When trigonal CsKAg2Te2 [P-3m1, no. 164] is calculated with DFT (PBEsol), the elastic Debye temperature θ_D is 175.7 K.
When LaYSnSe [R3m] is calculated with OFR2, the volume per atom is 29 Å³/atom.
When orthorhombic Cs2HfSe3 [Cmcm, no. 63] is calculated with DFT (PBEsol), the G_H is 8.61 GPa, the Hill Young's modulus E_H is 22.79 GPa, the Poisson's ratio (Hill) is 0.324, the polycrystalline longitudinal sound velocity is 2.509 km s⁻¹ and the v_t (polycrystal) is 1.280 km s⁻¹.
When Hg2Cd3S4Se [R3m] (+1% biaxial strain in the (0001) plane) is calculated with r2SCAN meta-GGA, the a is 4.251 Å, the unit-cell edge length c is 50.99 Å, the mass density is 5.905 g/cm3, the ⟨d_NN⟩ is 2.573 Å, the smallest first-neighbour distance of mercury is 2.565 Å and the d_max from Hg to its first coordination shell is 2.644 Å.
When CaSc2Te3 [P-3m1] is calculated with HSE06 hybrid DFT, the volume per atom is 27 Å³/atom.
When tetragonal Ti2Co [I4/mmm, no. 139] (pressurized to 2 GPa) is calculated with r2SCAN meta-GGA, the lowest zone-centre optic mode frequency (negative when imaginary) is 215.1 cm-1.
We ran PET-OMAD-S (machine-learned potential) on tetragonal ZrScSb [P4/nmm, no. 129] and found that its volume per atom is 22 Å³/atom.
We ran DFT (PBEsol) on monoclinic lanthanum scandate (LaScO3) [P21/m, no. 11] and found that its elastic Debye temperature θ_D is 410.9 K.
We ran r2SCAN meta-GGA on monoclinic scandium niobate (ScNbO4) [C2/c, no. 15] and found that its mean high-frequency relative permittivity is 5.158 and its n_avg (long-wavelength limit, mean over directions) is 2.271.
We ran r2SCAN meta-GGA on monoclinic HgZnSeS [Cc, no. 9] and found that its formation enthalpy is -0.6 eV/atom.
When cubic Mn2CoIn [F-43m, no. 216] ((111) biaxial strain, ε = -0.5%) is calculated with r2SCAN meta-GGA (remark: not the ground state), the a is 6.156 Å, the mass density is 8.077 g/cm3, the ⟨d_NN⟩ is 2.658 Å, the smallest first-neighbour distance of indium is 2.664 Å, the d_max from In to its first coordination shell is 2.671 Å and the strain perpendicular to the (111) plane is 0.310 %. In the lab, unstrained Mn2CoIn (F-43m) shows a = 6.142 Å (polycrystal, powder XRD).
When tetragonal cobalt(II) oxide (CoO) [P42/mmc, no. 131] is calculated with DFT (PBEsol) (remark: doubtful), the maximum site-projected spin moment is 0.412 μ_B. As measured, CoO (NaCl type) has an ordered moment of 3.8 μB (for Co, low temperature, type 2 structure, moment 11.5 deg from [001], neutron diffraction).